First-principles data

## Zr2Ti2CrN5 in Immm
PET-OMat-S (machine-learned potential) results
volume: 10.7 A^3/atom

## Ru7B3 in P63mc, hexagonal, ε_biax = -1% in the (10-10) plane
PET-MAD-S 1.6 (machine-learned potential) results
volume: 11.2 A^3/atom
experimental value: unstrained Ru7B3 (P63mc): volume 11.37 Å³/atom (diffraction)

## Au3Pb2Sb3O8 in R32, rhombohedral
GGA-PBE results
volume: 16.0 A^3/atom

## ScNaCs2I6 in Fm-3m, cubic
GGA-PBEsol results
volume: 41.6 A^3/atom

## NbOI2 in C2, -1% uniaxial strain along [001]
MACE-MPA-0+D3(BJ) (machine-learned potential) results
volume: 27.5 A^3/atom

## Zn5MgO6 in P-3m1, trigonal
GGA-PBE results
volume: 10.1 A^3/atom

## Al3Ti3C5 in P63/mmc, hexagonal
r²SCAN+SOC results
volume: 10.6 A^3/atom

## Y2Sc2GaN5 in R3m
PET-OMAD-S (machine-learned potential) results
volume: 12.0 A^3/atom

## KLiS in P63/mmc
PET-OMAD-S+D3(BJ) (machine-learned potential) results
volume: 20.8 A^3/atom

## Si2GeC in P-4m2, tetragonal, -0.8% strain applied along the [110] axis
GFN1-xTB (tight binding) results
volume: 16.3 A^3/atom

## LiLaW2O8 (lithium lanthanum double tungstate) in I-4, tetragonal, ε_biax = -2% in the (001) plane
PET-OMAD-S (machine-learned potential) results
volume: 13.2 A^3/atom

## NiPt2Ti3Ge3 in I-4m2, tetragonal, ε_biax = +1.2% in the (001) plane
PET-OMat-S (machine-learned potential) results
volume: 17.2 A^3/atom

## Zn2LiO3 in C2/c, monoclinic, -2.4% strain applied along the [010] axis
GGA-PBEsol results
volume: 9.1 A^3/atom

## PdCo6Ti3Li3 in P63/mmc, hexagonal
GGA-PBE results
volume: 13.1 A^3/atom

## Hg2SrAs2 in P-3m1, trigonal
r²SCAN results
volume: 26.4 A^3/atom

## HfPtS4 in P2/m, -1.5% biaxial strain in the (100) plane
PBE+D3(BJ) results
volume: 19.4 A^3/atom